First-principles data

- tetragonal LaMnTiSn2 in I-4m2, no. 119: MS-PBEl (remark: doubtful) net magnetization 0.39 μ_B/atom
- triclinic AlGa3TeSeS2 in P1, no. 1: HSE06+D3 length of lattice vector a 3.753 Å, unit-cell edge length b 6.478 Å, unit-cell parameter c 8.512 Å, crystal density 4.200 g cm⁻³, ⟨d_NN⟩ 2.406 Å
- orthorhombic TaCd in Cmme, no. 67: DFT-PBEsol wavenumber of the lowest-lying optical phonon at the Brillouin zone centre (negative if imaginary) 28.79 1/cm
- trigonal TiRu2MoN4 in P-3m1, no. 164, at 6 GPa: DFT-PBEsol density of states within about 0.2 eV of the Fermi energy 0.758 states/eV per atom
- monoclinic SrCF in C2/m, no. 12, -4.5% biaxial strain in the (001) plane: DFT-HSE06 (remark: doubtful) m_h* (harmonic average over directions) 5.037 m_0
- tetragonal Au5NiP in P4/mmm, no. 123: DFT-HSE06 ΔE_f 0.23 eV/atom
- tetragonal Cu2Al in I4/mmm, no. 139, on the lattice of Ni2Al: SevenNet-l3i5 (machine-learned potential) single-crystal elastic constant C44 84.82 GPa, ν_H 0.390, longitudinal sound speed in the polycrystalline material 5.435 km/s, shear sound speed (polycrystalline) 2.306 km/s, Debye temperature Θ_D from the average sound velocity 343.4 K
- tetragonal InAl4PSb4 in I-4, no. 82: DFT-HSE06 atomic volume 28.2 Å3/atom
- TaNbN2 in Imm2: DFT (LDA) effective mass of electrons 0.46 m_0
- monoclinic Nb3VAs4Te4 in C2, no. 5: DFT-HSE06 net magnetization 0.18 μ_B/atom
- orthorhombic CoFe in Pmma, no. 51: DFT-PBEsol (remark: not the ground state) ΔE_f 0.07 eV/atom
- hexagonal MgPtGa in P6_3/mmc, no. 194: DFT-r2SCAN atomic volume 16.2 Å3/atom
- orthorhombic Sr2Rh2Ni in Immm, no. 71: MVS density of states within about 0.2 eV of the Fermi energy 0.863 states/eV per atom
- rhombohedral CdGeO3 in R-3c, no. 167: optB86b-vdW effective mass of electrons 0.19 m_0
- CaRh2S6 in P-31m: PET-OMAD-S (machine-learned potential) ΔE_f -0.62 eV/atom
- tetragonal YBiO4 in I4_1/amd, no. 141, -1.6% biaxial strain in the (001) plane: PET-OMat-S (machine-learned potential) atomic volume 15.8 Å3/atom
- trigonal RuCu3Al6 in P3m1, no. 156, +2.4% shear strain between [1-100] and [0001]: DFT-PBEsol calculated VBM–CBM gap 0.00 eV
- Ti3Fe4Ga in P4/mmm: AM05 density of states within about 0.2 eV of the Fermi energy 0.625 states/eV per atom
- ZnAl2O4 spinel in Fd-3m, no. 227, +2.4% biaxial strain in the (111) plane: DFT-HSE06 calculated VBM–CBM gap 5.43 eV
- tetragonal MgSn2Zn3O6 in P4mm, no. 99: DFT-HSE06 calculated minimum direct band gap 2.358 eV
- tetragonal LaBiAl2O6 in P4/mmm, no. 123: SevenNet-l3i5 (machine-learned potential) atomic volume 11.0 Å3/atom
- triclinic C18H10F2N2O4 in P-1, no. 2: r2SCAN+D3(BJ) calculated VBM–CBM gap 0.00 eV
- trigonal Rb2NaCoH6 in P-3m1, no. 164, +3.6% shear strain between [0001] and [1-100]: rMS-RPBEl photon energy at which the absorption coefficient reaches 10 μm⁻¹ 4.502 eV, optical reflectance for 589 nm light 7.094 %, n at 589 nm 1.726, 589 nm extinction coefficient 0.000, n at 193 nm 1.247, 193 nm extinction coefficient 0.550
- tetragonal CdHg4Se5 in I-4, no. 82: N12 atomic volume 29.4 Å3/atom
- monoclinic Ba2SiSSe3 in P2_1/m, no. 11: DFT-r2SCAN atomic volume 30.2 Å3/atom
- hexagonal Ti2PtAl3 in P6_3/mmc, no. 194, +3% biaxial strain in the (0001) plane, other dimensions held: MS-B86bl density of states within about 0.4 eV of the Fermi energy 0.565 states/eV per atom, electron spin polarization in an energy window around E_F -13.16 %, largest atomic spin magnetic moment 1.004 μ_B
- YTaN2O in P21/c: HSEsol calculated VBM–CBM gap 2.65 eV [lab value: YTaN2O (alloy, Pnma): band gap 2.1 eV (diffuse reflectance)]
- triclinic C10H6S2 in P-1, no. 2: M05-2X calculated VBM–CBM gap 5.61 eV
- BaTl2Se2O8 in R-3m, +1.8% shear strain between [0001] and [11-20]: DFT-HSE06 calculated minimum direct band gap 5.647 eV, E_strained − E_unstrained 0.155 meV/atom, shear stress 0.155 GPa
- trigonal Be3Zn3S4Te2 in P3m1, no. 156, +1.5% biaxial strain in the (0001) plane: DFT-HSE06 out-of-plane strain normal to (0001) -0.692 %
- hexagonal TiVIr6 in P-6m2, no. 187: DFT-r2SCAN ΔE_f -0.64 eV/atom
- 1T-Nb2CS2 in P-3m1, at 1.5 GPa: rev-vdW-DF2 atomic volume 15.6 Å3/atom [lab value: Nb2CS2 (P-3m1) at ambient pressure: volume 15.82 Å³/atom (diffraction)]